trithorium tetraphosphide in R3̄m, #166 was studied in GGA-PBEsol (remark: without LO-TO splitting), where its maximum zone-center phonon frequency (no LO-TO splitting) equals 297 cm^-1.
Pt3Au6ZnHg2 in Cmm2 (+1% biaxial strain in the (100) plane) was studied in PET-OMat-S (machine-learned potential) (remark: without LO-TO splitting), where its maximum zone-center phonon frequency (no LO-TO splitting) equals 158 cm^-1.
aluminium nitride in Fm3̄m, #225 was studied in r²SCAN (remark: without LO-TO splitting), where its maximum zone-center phonon frequency (no LO-TO splitting) equals 467 cm^-1. Experiment gives AlN (F-43m) a highest zone-centre phonon of 646 cm⁻¹ (film, infrared spectroscopic ellipsometry).
zirconium trisulphide in P2₁/m, #11 (under uniaxial strain of +2.25% in the [100] direction) was studied in MACE-MPA-0+D3(BJ) (machine-learned potential) (remark: without LO-TO splitting), where its maximum zone-center phonon frequency (no LO-TO splitting) equals 495 cm^-1. Experimentally, unstrained ZrS3 (monoclinic ZrS3 type, P21/m) has a highest zone-centre phonon of 527 cm⁻¹ (Raman spectroscopy).
Cr3Si-type Nb₃Pt was studied in GGA-PBEsol (remark: without LO-TO splitting), where its maximum zone-center phonon frequency (no LO-TO splitting) equals 271 cm^-1.
Ba₂V₃O₉ in P2₁, #4 was studied in PET-OMat-S (machine-learned potential) (remark: without LO-TO splitting), where its maximum zone-center phonon frequency (no LO-TO splitting) equals 889 cm^-1.
Ti₃Mo₂Si₂C₇ in R3m, #160 (biaxial ε_∥ = -2.25%, (0001) plane) was studied in r²SCAN (remark: without LO-TO splitting), where its maximum zone-center phonon frequency (no LO-TO splitting) equals 825 cm^-1.
TaMo₅ in Cmmm, #65 (at a pressure of 15 GPa) was studied in PET-OMat-S (machine-learned potential) (remark: without LO-TO splitting), where its maximum zone-center phonon frequency (no LO-TO splitting) equals 280 cm^-1.
LaSn₂ in I4₁/amd, #141 was studied in GGA-PBEsol (remark: without LO-TO splitting), where its maximum zone-center phonon frequency (no LO-TO splitting) equals 175 cm^-1.
Within PET-MAD-S 1.6+D3(BJ) (machine-learned potential), RbMg₄Sb₃ in P4/mmm, #123 (remark: without LO-TO splitting) is found to have a maximum zone-center phonon frequency (no LO-TO splitting) of 277 cm^-1.
SrFeF₆ in R3̄, #148 was studied in GGA-PBEsol (remark: doubtful: it relaxed to a cell whose proportions differ from the given one's by over 8%; without LO-TO splitting), where its maximum zone-center phonon frequency (no LO-TO splitting) equals 583 cm^-1.
3R-zinc thioindate (biaxial ε_∥ = +0.5%, (0001) plane) was studied in r²SCAN+D3(BJ) (remark: without LO-TO splitting), where its maximum zone-center phonon frequency (no LO-TO splitting) equals 372 cm^-1.